formula; symmetry; system; method; remark; result; measured
tetragonal K1 O4 Rb2 Tc1; I-4, #82; at 10 gigapascals; r2SCAN+D3(BJ)-ATM; -; calculated minimum vertical band gap 1.615 eV; -
cubic Hf1 Mg1 Pt2; Fm-3m, #225; -; HSE06; -; calculated electronic band gap 0.0 eV; -
orthorhombic Au2 In1 Y2; Cmmm, #65; -; r2SCAN+SOC; -; average volume per atom 23 Å^3/atom; -
WNi4Cu; F-43m; -; MACE-MPA-0 (machine-learned potential); -; E_f 0.1 eV atom⁻¹; -
Nb2CoIr3; R-3m; -; HSE06; doubtful: the cell isn't fully relaxed; average volume per atom 15 Å^3/atom; -
cubic Ag1 Cu1 Rh1 Si1; F-43m, #216; using the IrRhCuSi cell parameters; r2SCAN; -; "mean NN distance 2.537 Å; average Ag-site bond length (8 nearest neighbors) 2.537 Å"; -
cubic Al1 Cu1 Ru2; Fm-3m, #225; -; LAK; -; "density of electronic states g(E) within roughly 0.2 eV on either side of the Fermi level 1.158 states/eV per atom; average vF 3.704 10⁵ m/s"; -
orthorhombic F4 K1 Rb1; Cmmm, #65; -; PET-MAD-S 1.6 (machine-learned potential); -; average volume per atom 18 Å^3/atom; -
trigonal Ba1 Mn2 P2; P-3m1, #164; -; LDA+U; -; magnetization M 0.6 μ_B/atom; -
Cd2SSe; I41/amd; +0.75% biaxial strain in the (001) plane; r2SCAN; -; "energy relative to the unstrained structure 1.002 meV/atom; mean in-plane stress σ∥ (positive = tensile) 0.968 GPa"; -
Heusler HfCu₂Al; -; -; r2SCAN; -; electrical resistivity at 300 K 13 μΩ-cm; -
tetragonal As1 La1 Ti1; P4/nmm, #129; -; optB88-vdW; -; density of electronic states g(E) within roughly 0.2 eV on either side of the Fermi level 0.990 states/eV per atom; -
Heusler MnCo₂Sn; -; -; r2SCAN; -; "a-axis lattice constant 5.952 Å; density ρ 9.185 g/cm3; mean NN distance 2.577 Å"; a = 5.987 Å (polycrystal, X-ray diffraction)
rhombohedral Ge1 Pd3 Sr2; R-3m, #166; -; HSE06; -; "elastic constant C33 144.6 GPa; elastic constant C44 11.52 GPa; ν_VRH 0.364; polycrystalline longitudinal sound velocity 3.774 km s⁻¹; transverse elastic wave velocity in the polycrystal 1.746 km s⁻¹; Debye temperature derived from elastic moduli 213.8 K"; -
Mg2ZnO3; I4/mmm; +2.4% uniaxial strain along [110]; rigid-ion Morse (force field); -; average volume per atom 9 Å^3/atom; -
tetragonal As1 F5 Tl2; I4mm, #107; -; PBEsol; without LO-TO splitting; top zone-centre optical mode 599 cm-1; -
orthorhombic Al1 In4 P4 Sb1; Imm2, #44; -; OFR2; doubtful: it includes the strain energy of another functional's geometry; E_f -0.3 eV atom⁻¹; -
WMoRh2; P4/mmm; -; PET-OMat-S (machine-learned potential); -; "elastic constant C44 176.7 GPa; ν_VRH 0.278; polycrystalline longitudinal sound velocity 5.809 km s⁻¹; transverse elastic wave velocity in the polycrystal 3.222 km s⁻¹; Debye temperature derived from elastic moduli 434.8 K"; -
monoclinic Al1 Ga3 S2 Se2; Pm, #6; -; rVV10; -; bulk modulus B0 33 GPa; -
wolframite-type nickel molybdate; -; under uniaxial strain of +2.4% in the [100] direction; r2SCAN; "not the ground state; without LO-TO splitting"; top zone-centre optical mode 832 cm-1; unstrained NiMoO4 (P2/c): highest zone-centre phonon 852 cm⁻¹ (polycrystal, 295 K, Raman spectroscopy)
rhombohedral La1 Pt2 Sn1; R-3m, #166; -; PET-OMAD-S (machine-learned potential); without LO-TO splitting; top zone-centre optical mode 179 cm-1; -
chalcopyrite cadmium tin arsenide; -; under uniaxial strain of +2% in the [110] direction; LDA; -; "energy relative to the unstrained structure 2.431 meV/atom; uniaxial stress (+ tensile, − compressive) 1.426 GPa"; -
A15 Nb3Sn; Pm-3n; +0.8% uniaxial strain along [001]; PBEsol; -; "density of electronic states g(E) within roughly 0.2 eV on either side of the Fermi level 1.372 states/eV per atom; energy relative to the unstrained structure -0.955 meV/atom; uniaxial stress (+ tensile, − compressive) 0.220 GPa"; -
rhombohedral Br6 Li2 Sn1; R-3, #148; at 4 gigapascals; DD-RSH-CAM; -; calculated electronic band gap 4.1 eV; -
hexagonal C2 Mo1 W1; P-6, #174; -; HSE03; -; average volume per atom 11 Å^3/atom; -
rhombohedral Al1 Cu1 F6; R-3, #148; -; r2SCAN; -; magnetization M 0.2 μ_B/atom; -
trigonal Ag1 Cl6 Mn1 Sc1; P312, #149; using the KScMnCl₆ cell parameters; revPBE0; -; magnetization M 0.6 μ_B/atom; -
orthorhombic Ga2 Se1 Te2; Imm2, #44; ε_biax = +1% in the (001) plane; PBEsol; -; lowest Γ-point phonon frequency excluding acoustic modes (imaginary reported as negative) 44.82 cm-1; -
V2Fe; Fddd; -; PBEsol; -; E_f 0.0 eV atom⁻¹; -
tetragonal Ag5 Br1 I4; I4/mmm, #139; ε_biax = +2% in the (110) plane; HSE06; -; calculated minimum vertical band gap 3.258 eV; -
hexagonal Hg1 P2; P6₃/mmc, #194; -; HISS+SOC; doubtful: it relaxed to a cell whose proportions differ from the given one's by over 8%; calculated electronic band gap 0.4 eV; -
orthorhombic strontium peroxide (SrO₂); Immm, #71; -; HSE06; without LO-TO splitting; top zone-centre optical mode 944 cm-1; SrO2 (I4/mmm): highest zone-centre phonon 865 cm⁻¹ (powder, Raman)